Simulation summary

Compound; Symmetry; System; experiment; Functional; Remark; Result
Hf2ZrTiSe8; P2; +1.6% biaxial strain in the (100) plane; -; r²SCAN+D3(BJ); -; "unit-cell edge length a 6.097 Å; b 7.541 Å; unit cell dimension c 6.523 Å; calculated density 6.244 g/cm^3; average nearest-neighbor distance 2.625 Å; min. Ti–1NN distance 2.589 Å"
SrVCoP2; I-4m2; -; -; DFT-PBEsol; -; "unit-cell edge length a 3.799 Å; unit cell dimension c 11.79 Å; calculated density 5.065 g/cm^3; average nearest-neighbor distance 2.458 Å"
Ta3MoN2; P3m1, trigonal; -; -; DFT-r2SCAN; -; "unit-cell edge length a 3.069 Å; unit cell dimension c 9.628 Å; calculated density 14.10 g/cm^3; average nearest-neighbor distance 2.157 Å"
ZnAuAg3; P1, triclinic; -; -; DFT-r2SCAN; doubtful: the k-mesh, or the interpolation on it, may be too coarse; "unit-cell edge length a 6.342 Å; unit cell dimension c 7.525 Å"
Rh2Pd3; R-3m; at 6 GPa; -; DFT-r2SCAN; -; "unit-cell edge length a 2.717 Å; unit cell dimension c 33.12 Å; calculated density 12.36 g/cm^3; average nearest-neighbor distance 2.673 Å; min. Rh–1NN distance 2.615 Å; distance from rhodium to the furthest atom in its first coordination sphere 2.717 Å"
GeBi2Sb2Te7; P-3m1; -2.25% uniaxial strain along [11-20]; -; rev-vdW-DF2; -; "unit-cell edge length a 4.337 Å; unit cell dimension c 24.07 Å; calculated density 6.992 g/cm^3; average nearest-neighbor distance 3.046 Å; min. Bi–1NN distance 3.064 Å; distance from bismuth to the furthest atom in its first coordination sphere 3.251 Å"
Na3GaI4; I4/mmm, tetragonal; -; -; DFT-HSE06; -; "unit-cell edge length a 6.541 Å; unit cell dimension c 13.09 Å; calculated density 3.833 g/cm^3; average nearest-neighbor distance 3.250 Å; min. Na–1NN distance 3.217 Å; distance from sodium to the furthest atom in its first coordination sphere 3.272 Å"
RuBi2O6; C2/m, monoclinic; (100) plane strained biaxially by -0.8%; -; DFT-r2SCAN; -; "unit-cell edge length a 16.06 Å; b 3.755 Å; unit cell dimension c 7.991 Å; calculated density 8.654 g/cm^3; average nearest-neighbor distance 2.044 Å; min. Bi–1NN distance 2.285 Å"
C10H16N2O2; P-1; at 0.5 GPa; C10H16N2O2 (P-1): a = 5.706, b = 6.76, c = 7.077 Å (single crystal, 150 K, single-crystal X-ray diffraction, on the paper's own axes); r²SCAN+D3(BJ); -; "unit-cell edge length a 5.420 Å; b 6.697 Å; unit cell dimension c 6.986 Å; calculated density 1.414 g/cm^3; average nearest-neighbor distance 1.089 Å; min. C–1NN distance 1.082 Å"
Ti5Si; R32; at 7.5 GPa; -; DFT-r2SCAN; -; "unit-cell edge length a 4.937 Å; unit cell dimension c 13.09 Å; calculated density 4.821 g/cm^3; average nearest-neighbor distance 2.682 Å; min. Si–1NN distance 2.657 Å; distance from silicon to the furthest atom in its first coordination sphere 2.858 Å"
NaLiV3O7; Fmmm, orthorhombic; -; -; PBE+U; -; "unit-cell edge length a 5.807 Å; b 11.50 Å; unit cell dimension c 15.98 Å"
TaNb2SiC4; P3m1, trigonal; P3m1 ordering, 40% unlike pairs; -; DFT-r2SCAN; -; "unit-cell edge length a 3.296 Å; unit cell dimension c 11.23 Å; calculated density 6.959 g/cm^3; average nearest-neighbor distance 2.014 Å"
Pb4Cd2Te5Se; C2/m, monoclinic; (001) plane strained biaxially by -2%; -; DFT-r2SCAN; -; "unit-cell edge length a 7.677 Å; b 13.07 Å; unit cell dimension c 7.953 Å; calculated density 7.854 g/cm^3; average nearest-neighbor distance 3.023 Å; min. Pb–1NN distance 3.020 Å"
Nb4Pd4Si3Ge; Pm; -; -; DFT-r2SCAN; -; "unit-cell edge length a 6.492 Å; b 3.762 Å; unit cell dimension c 7.503 Å; calculated density 8.647 g/cm^3; average nearest-neighbor distance 2.509 Å; lattice angle β of the conventional cell 90.02 deg"
AuAgCl6; P312, trigonal; P = 0.5 GPa; -; DFT-HSE06; -; "unit-cell edge length a 6.193 Å; unit cell dimension c 5.866 Å; calculated density 4.411 g/cm^3; average nearest-neighbor distance 2.381 Å; min. Ag–1NN distance 2.702 Å; distance from silver to the furthest atom in its first coordination sphere 2.702 Å"
PtTa2S4Se2; C2/m; at 1.5 GPa; -; r²SCAN+D3(BJ); -; "unit-cell edge length a 11.90 Å; b 3.289 Å; unit cell dimension c 9.847 Å; calculated density 7.961 g/cm^3; average nearest-neighbor distance 2.417 Å; min. Ta–1NN distance 2.469 Å"
Ag2SnSe2Te; Cmc2_1, orthorhombic; -; -; DFT-HSE06; -; "unit-cell edge length a 12.95 Å; b 7.646 Å; unit cell dimension c 7.271 Å; calculated density 5.719 g/cm^3; average nearest-neighbor distance 2.608 Å; min. Ag–1NN distance 2.658 Å"
C18H8N4O2; C2/m, monoclinic; -; a = 10.591, b = 16.035, c = 3.802 Å (296 K, X-ray diffraction, on the paper's own axes); r²SCAN+D3(BJ); -; "unit-cell edge length a 10.34 Å; b 15.96 Å; unit cell dimension c 3.719 Å; calculated density 1.694 g/cm^3; average nearest-neighbor distance 1.201 Å; lattice angle β of the conventional cell 94.10 deg"
CrAs2; Pnn2, orthorhombic; P = 7.5 GPa; -; DFT-r2SCAN; -; "unit-cell edge length a 5.334 Å; b 6.228 Å; unit cell dimension c 2.993 Å; calculated density 6.742 g/cm^3; average nearest-neighbor distance 2.422 Å; min. As–1NN distance 2.413 Å"
Ba3HfTi2O9; Amm2, orthorhombic; -; -; DFT-r2SCAN; -; "unit-cell edge length a 12.04 Å; b 5.801 Å; unit cell dimension c 5.830 Å; calculated density 6.768 g/cm^3; average nearest-neighbor distance 2.108 Å; min. Hf–1NN distance 2.049 Å"
AgCu2I4; P-42m; -; -; DFT-r2SCAN; -; "unit-cell edge length a 5.986 Å; unit cell dimension c 6.345 Å; calculated density 5.424 g/cm^3; average nearest-neighbor distance 2.620 Å; min. I–1NN distance 2.592 Å; distance from iodine to the furthest atom in its first coordination sphere 2.789 Å"
InGa4P2N2Sb; Cm, monoclinic; -; -; DFT-r2SCAN; -; "unit-cell edge length a 12.48 Å; b 3.725 Å; unit cell dimension c 9.244 Å; calculated density 5.404 g/cm^3; average nearest-neighbor distance 2.135 Å; lattice angle β of the conventional cell 120.0 deg"
Ba2CuO3; Immm, orthorhombic; -; -; DFT-r2SCAN; -; "unit-cell edge length a 3.797 Å; b 4.117 Å; unit cell dimension c 13.07 Å; calculated density 6.278 g/cm^3; average nearest-neighbor distance 2.200 Å; min. Cu–1NN distance 1.923 Å"
Pb5SnS5Te; P3m1, trigonal; (0001) plane strained biaxially by -1.5%; -; r²SCAN+rVV10; -; "unit-cell edge length a 4.073 Å; unit cell dimension c 23.24 Å; calculated density 7.174 g/cm^3; average nearest-neighbor distance 2.849 Å; min. Sn–1NN distance 2.992 Å; distance from tin to the furthest atom in its first coordination sphere 3.180 Å"